{"formula": "RuIn2", "sg": "P4/mmm", "xc": "PBEsol", "resistivity times mean free path, ρλ (in the basal plane) [10⁻¹⁶ Ω m²]": 10.44, "resistivity times mean free path, ρλ (along c) [10⁻¹⁶ Ω m²]": 14.54}
{"formula": "alpha-CdSO4", "sg": "Pmn21, no. 31", "case": "under 8 GPa pressure", "xc": "SCAN+rVV10", "volume [Å³ per atom]": 11.1, "measured": "CdSO4 (Pmn21) at ambient pressure: volume 12.12 Å³/atom (diffraction)"}